Computed values

PBEsol run on Ba2PCl (space group R-3m, No. 166) finished: lattice constant a = 4.588 Å, lattice constant c = 22.33 Å, density = 4.174 g/cm³, mean distance to the nearest neighbour = 3.189 Å, shortest distance from Ba to its first shell of neighbours = 3.137 Å, longest distance from Ba to its first shell of neighbours = 3.344 Å; vs measured: a = 4.63, c = 22.71 Å (anti-α-NaFeO2 type), density = 4.01 g/cm³ (anti-α-NaFeO2 type)
PBEsol run on Zr2TaNb2N5 (space group R3m), -0.75% biaxial strain in the (0001) plane finished: lattice constant a = 3.126 Å, lattice constant c = 38.65 Å, density = 9.430 g/cm³, mean distance to the nearest neighbour = 2.201 Å, shortest distance from Nb to its first shell of neighbours = 2.192 Å, longest distance from Nb to its first shell of neighbours = 2.222 Å
PBE run on Co (space group Fm-3m, No. 225), spin-paired calculation finished: lattice constant a = 3.461 Å, density = 9.444 g/cm³, mean distance to the nearest neighbour = 2.447 Å; vs measured: Co (cubic, Fm-3m): density = 8.79 g/cm³ (X-ray); Co (γ (β), face-centered cubic, Fm-3m): a = 3.544 Å
PBE run on Ba2HfTiTe6 (space group P-3m1), at 3 GPa finished: lattice constant a = 7.555 Å, lattice constant c = 6.315 Å, density = 6.738 g/cm³, mean distance to the nearest neighbour = 2.975 Å, mean distance from the Ti site to its 8 nearest neighbours = 2.872 Å
PBE run on MoW3S2Se6, sheet finished: lattice constant a = 6.577 Å, lattice constant b = 11.38 Å, mean distance to the nearest neighbour = 2.481 Å, height between the outermost atoms = 3.409 Å, shortest distance from Se to its first shell of neighbours = 2.541 Å, longest distance from Se to its first shell of neighbours = 2.559 Å
PBE run on LuMnC2 (space group Pnma, No. 62) finished: lattice constant a = 5.744 Å, lattice constant b = 4.809 Å, lattice constant c = 5.991 Å
PBE run on zinc-blende GaN (space group F-43m), at 4 GPa finished: lattice constant a = 4.514 Å, density = 6.045 g/cm³, mean distance to the nearest neighbour = 1.955 Å, mean distance from the N site to its 4 nearest neighbours = 1.955 Å; vs measured: GaN (zincblende, F-43m) at ambient pressure: a = 4.5 Å (298 K), density = 6.095 g/cm³
PBEsol run on Nb2W5 (space group C2/m), -0.5% biaxial strain in the (010) plane finished: lattice constant a = 9.498 Å, lattice constant b = 4.523 Å, lattice constant c = 5.254 Å, density = 16.34 g/cm³, mean distance to the nearest neighbour = 2.733 Å, shortest distance from Nb to its first shell of neighbours = 2.743 Å
r²SCAN+rVV10 run on PbZnSe2 (space group Cm, No. 8) finished: lattice constant a = 11.87 Å, lattice constant b = 4.053 Å, lattice constant c = 4.618 Å, density = 6.441 g/cm³, mean distance to the nearest neighbour = 2.506 Å, β of the conventional cell = 92.17 °
r2SCAN run on BaSrZr2O6 (space group P4/mmm, No. 123), ε_[001] = +2.4%, uniaxial finished: lattice constant a = 5.883 Å, lattice constant c = 4.277 Å, density = 5.646 g/cm³, mean distance to the nearest neighbour = 2.264 Å, shortest distance from Zr to its first shell of neighbours = 2.080 Å, longest distance from Zr to its first shell of neighbours = 2.139 Å
PBEsol run on YLuO3 (space group P3m1, No. 156), ε_[0001] = +2.4%, uniaxial finished: lattice constant a = 3.563 Å, lattice constant c = 5.853 Å, density = 8.048 g/cm³, mean distance to the nearest neighbour = 2.220 Å, shortest distance from Y to its first shell of neighbours = 2.173 Å, longest distance from Y to its first shell of neighbours = 2.503 Å
PBEsol run on VHfCN (space group R3m, No. 160), ε_[1-100] = +2%, uniaxial finished: lattice constant a = 3.119 Å, lattice constant c = 14.86 Å, density = 10.29 g/cm³, mean distance to the nearest neighbour = 2.136 Å, shortest distance from N to its first shell of neighbours = 2.144 Å, longest distance from N to its first shell of neighbours = 2.232 Å
r2SCAN run on KCdSb (space group P4/nmm, No. 129), ε_[110] = -1.5%, uniaxial finished: lattice constant a = 4.799 Å, lattice constant c = 8.328 Å, density = 4.732 g/cm³, mean distance to the nearest neighbour = 3.160 Å, shortest distance from Sb to its first shell of neighbours = 2.972 Å, longest distance from Sb to its first shell of neighbours = 2.972 Å; vs measured: unstrained KCdSb (tetragonal, P4/nmm): a = 4.778, c = 8.277 Å (powder XRD)
PBE run on PbTiO3 (space group Amm2, No. 38) finished: lattice constant a = 3.909 Å, lattice constant b = 5.690 Å, lattice constant c = 5.846 Å, density = 7.740 g/cm³, mean distance to the nearest neighbour = 1.984 Å; vs measured: PbTiO3 (tetragonal, P4mm): density = 7.999 g/cm³ (single crystal)
PBE run on FeCoB (space group Amm2), -1.5% uniaxial strain along [100] finished: lattice constant a = 6.990 Å, lattice constant b = 4.256 Å, lattice constant c = 7.098 Å, density = 7.900 g/cm³, mean distance to the nearest neighbour = 2.087 Å, shortest distance from Fe to its first shell of neighbours = 2.150 Å
rev-vdW-DF2 run on HfVS4 (space group P-3m1, No. 164), (0001) biaxial strain, ε = -2.4% finished: lattice constant a = 3.368 Å, lattice constant c = 11.50 Å, density = 5.258 g/cm³, mean distance to the nearest neighbour = 2.441 Å, shortest distance from S to its first shell of neighbours = 2.387 Å, longest distance from S to its first shell of neighbours = 2.495 Å